tetragonal SnGeSi14 (space group P-42m) by PBEsol → formation energy 0.04 eV/atom
trigonal ReVS2Se2 (space group P3m1) by PBE+D3(BJ) → density 7.260 g/cm³, mean distance to the nearest neighbour 2.403 Å, lattice constant a 3.201 Å, lattice constant c 11.84 Å, mean distance from the V site to its 6 nearest neighbours 2.396 Å
tetragonal Cu2Pt (space group I4/mmm) by PBEsol → lattice constant a 2.775 Å, lattice constant c 9.814 Å, density 14.16 g/cm³, mean distance to the nearest neighbour 2.510 Å
orthorhombic MoW3Se8 (space group Pmm2), (010)-plane biaxial strain: -1.5% by rev-vdW-DF2 → lattice constant a 3.253 Å, lattice constant b 13.17 Å, lattice constant c 5.635 Å, density 8.801 g/cm³, mean distance to the nearest neighbour 2.535 Å, shortest distance from Se to its first shell of neighbours 2.531 Å
monoclinic NiFeB2 (space group P21/m), uniaxial [100] strain of +0.75% by MACE-MPA-0 (machine-learned potential) → volume 7.9 Å³/atom
orthorhombic SnPbSSe (space group Amm2), ε = -3% along [100], all other strain components zero by LDA (remark: doubtful: the gap is so narrow that the bands may be inverted) → mean electron effective mass 0.19 m_e
Ir2Pd (space group I4/mmm), -1.6% biaxial strain in the (001) plane by PBEsol → lowest optical phonon at the zone centre (negative if imaginary) 125.3 cm⁻¹
rhombohedral B6N5P (space group R3) by PET-OMat-S (machine-learned potential) → lowest optical phonon at the zone centre (negative if imaginary) 368.8 cm⁻¹
monoclinic WGeSi (space group C2/m) by r2SCAN → volume 14.2 Å³/atom
orthorhombic CaSr2F6 (space group Immm) by PBEsol (remark: without LO-TO splitting) → highest zone-center phonon frequency 346 cm-1
orthorhombic GeSiCSn (space group Pmm2) by r2SCAN → lattice constant a 3.255 Å, lattice constant b 3.955 Å, lattice constant c 5.579 Å, density 5.350 g/cm³, mean distance to the nearest neighbour 2.118 Å, shortest distance from C to its first shell of neighbours 1.907 Å
rhombohedral ZrSiC2 (space group R3m) by LDA (VWN) → hole mass (harmonic mean over directions) 0.747 m_e
Fe4AsPCl2 (space group P4mm), spins ferromagnetic by r2SCAN (remark: doubtful: it includes the strain energy of another functional's geometry) → formation energy -0.13 eV/atom
AlInN2 (space group R3m), -1% biaxial strain in the (0001) plane by PBEsol → energy relative to the unstrained cell 2.862 meV/atom, mean in-plane stress, positive in tension -3.458 GPa
W2C (space group P-31m) by revTPSS → formation energy -0.07 eV/atom; vs experiment: W2C (phase not stated): formation enthalpy = -6.3 kcal/mol (298 K, combustion calorimetry)
cubic TaO (tantalum monoxide) (space group Pm-3m) by MACE-MPA-0 (machine-learned potential) → volume 12.8 Å³/atom; vs experiment: TaO (Fm-3m): volume = 10.50 Å³/atom (diffraction)
zinc-blende gallium arsenide, (001)-plane biaxial strain: -2.4% by PBE+D2 → volume 21.7 Å³/atom; vs experiment: unstrained GaAs (F-43m): volume = 22.59 Å³/atom (diffraction)
rhombohedral PbGaAu2Li4 (space group R3m), (10-10)-plane biaxial strain: -1% by PBE → strain normal to the (10-10) plane 1.007 %
rhombohedral AlGaIn2O6 (space group R3) by PBEsol → hole mass (harmonic mean over directions) 1.911 m_e, shear modulus (Hill average) 82.88 GPa, Young's modulus (Hill average) 217.6 GPa, elastic constant C11 338.1 GPa, elastic constant C12 157.1 GPa
trigonal Zr2HfPb3Se9 (space group P3m1), under 4 GPa pressure by B3LYP → calculated smallest direct gap 1.461 eV
fcc iridium by PBE → bulk modulus 351 GPa; vs experiment: bulk modulus = 355 GPa (fcc)
SnGeSe2 (space group R3m) by rev-vdW-DF2 → formation energy -0.37 eV/atom
SiCO4 (space group P2) by PBEsol → volume 9.6 Å³/atom
Pb2HgSTe2 (space group P3m1) by r2SCAN → volume 39.2 Å³/atom
tetragonal TiZrSn2O4S2 (space group I4mm) by LDA → formation energy -2.19 eV/atom
ZrSn3C4 (space group P-43m), +1.5% uniaxial strain along [001] by PBEsol → energy relative to the unstrained cell 1.302 meV/atom, uniaxial stress, positive in tension 1.776 GPa
Mg2H2SnO5 (space group Imm2) by PBE+D3(BJ) (remark: doubtful: it includes the strain energy of another functional's geometry) → formation energy -1.80 eV/atom
LaH2Cl (space group P6/mmm) by PBE → volume 21.0 Å³/atom
monoclinic MnBr2 (manganese(II) bromide) (space group C2/m), under 1.5 GPa pressure by rev-vdW-DF2 → longest distance from Mn to its first shell of neighbours 2.662 Å, change in volume -5.709 %
tetragonal AlInP2 (space group P-4m2), uniaxial [001] strain of -1% by PBEsol → static dielectric constant 12.1
TiTaNi2Al4 (space group Pmm2), +2.25% shear strain between [001] and [010] by PBE → density of states at the Fermi level 0.640 states/eV per atom
trigonal Al2InN2As (space group P3m1) by TPSS → volume 16.1 Å³/atom